DFT results

Task: estimate the rVV10 result for C23H11F5O2S2 (P-1).
Answer: theoretical band gap Eg 1.57 eV

Task: estimate the OFR2 result for Ga5Al2As4Sb3 (R3m).
Answer: theoretical band gap Eg 0.00 eV

Q: What does LDA give for monoclinic ordered Hf0.25Ti0.75S2 (C2/m, No. 12)?
A: The theoretical band gap Eg is 0.00 eV.

Task: estimate the vdW-DF-cx result for monoclinic WTi2ZrC4 (C2/m, No. 12).
Answer: theoretical band gap Eg 0.00 eV

Q: What does DD-PBE0 give for GaB2N2As (Fmm2)?
A: The theoretical band gap Eg is 1.36 eV.

Task: estimate the r2SCAN result for trigonal ZnHg2SeTe2 (P3m1, No. 156) (at 6 GPa).
Answer: theoretical band gap Eg 0.00 eV

Q: What does HSE06 give for tetragonal Ga6PdBa (P4/mmm, No. 123) ((001) biaxial strain, ε = +2%)?
A: The theoretical band gap Eg is 0.00 eV.

Task: estimate the PBEsol result for SrCaCoMoO6 (P42/m).
Answer: theoretical band gap Eg 0.00 eV

Task: estimate the HSE06 result for tetragonal Pd4Au4Ge (I4/mmm, No. 139).
Answer: theoretical band gap Eg 0.00 eV

Q: What does HSE06 give for rhombohedral ordered Mg0.6Cd0.4S (R3m, No. 160)?
A: The theoretical band gap Eg is 2.74 eV.

Task: estimate the r²SCAN-L result for CdHgZn3Te5 (R3m).
Answer: theoretical band gap Eg 0.66 eV

Q: What does WC give for monoclinic C10H10Cl4N2Pt (C2/m, No. 12) (at 3 GPa)?
A: The theoretical band gap Eg is 0.89 eV.

Q: What does HSEsol give for hexagonal Al4Hf5 (P63/mcm, No. 193)?
A: The theoretical band gap Eg is 0.00 eV.

Q: What does HSE06 give for tetragonal Pb3CdSe4 (I-42m, No. 121)?
A: The theoretical band gap Eg is 1.39 eV.

Q: What does rev-vdW-DF2 give for trigonal ZrP2O6H2 (P-3m1, No. 164)?
A: The theoretical band gap Eg is 4.27 eV.

Task: estimate the vdW-DF3-opt2 result for tetragonal ZnRu5Hf4 (P4/mmm, No. 123).
Answer: theoretical band gap Eg 0.00 eV

Q: What does HSE06 give for Au4Mn2Li3 (C2/m)?
A: The theoretical band gap Eg is 0.00 eV.

Q: What does r²SCAN+rVV10 give for tetragonal Al4Ni3Ru (P4/mmm, No. 123)?
A: The theoretical band gap Eg is 0.00 eV.

Task: estimate the HSE06 result for tetragonal ordered Sr0.5Ca0.5Te2 (P4/nbm, No. 125) (+1.6% strain along the [110] axis, no transverse cell relaxation).
Answer: theoretical band gap Eg 0.74 eV

Q: What does HSE06 give for tetragonal Zn3Cr (I4/mmm, No. 139)?
A: The theoretical band gap Eg is 0.00 eV.

Q: What does PBEsol give for DyZnSi (P-6m2)?
A: The theoretical band gap Eg is 0.00 eV.

Q: What does M08-SO give for CdTiSi2O7 (C2)?
A: The theoretical band gap Eg is 8.03 eV.

Q: What does PBEsol give for trigonal AlGaIn2P4 (P3m1, No. 156)?
A: The theoretical band gap Eg is 0.75 eV.
As measured, Al0.25Ga0.25In0.5P (alloy, F-43m) has a band gap of 2.25 eV (disordered alloy, at direct-indirect crossover composition).

Q: What does r2SCAN give for PdAu3Ga6 (P3m1) (at 12 GPa)?
A: The theoretical band gap Eg is 0.00 eV.

Task: estimate the r2SCAN result for tetragonal Ga2CoMgSr (P4/mmm, No. 123) (magnetic moments reversed on every other (110) plane).
Answer: theoretical band gap Eg 0.00 eV

Task: estimate the r2SCAN result for tetragonal NiPdYBaO5 (P4mm, No. 99) (at 2.5 GPa).
Answer: theoretical band gap Eg 0.00 eV

Q: What does r²SCAN-L give for orthorhombic GaAlSc6O2 (Fmmm, No. 69) (ε_[010] = -1.5%, uniaxial)?
A: The theoretical band gap Eg is 0.00 eV.

Task: estimate the evGW@r²SCAN result for orthorhombic BiBa4I5 (Immm, No. 71) (+3.38% shear, axes [010] and [001]).
Answer: theoretical band gap Eg 2.79 eV

Q: What does GW (G₀W₀@PBE) give for wurtzite aluminum arsenide?
A: The theoretical band gap Eg is 2.30 eV.
In experiments on AlAs (F-43m), the band gap is 2.16 eV.

Q: What does BLYP give for A15 IrTi3 (Pm-3n, No. 223) (ε_[001] = -1%, uniaxial)?
A: The theoretical band gap Eg is 0.00 eV.
In the lab, unstrained IrTi3 (A15, Pm-3n) shows a band gap of 0 eV (a metal, no gap).

Q: What does WC give for hexagonal ZrHfSbP (P-6m2, No. 187)?
A: The theoretical band gap Eg is 0.00 eV.

Task: estimate the HSE06 result for orthorhombic MnPdCa (Imma, No. 74) (remark: not the ground state).
Answer: theoretical band gap Eg 0.00 eV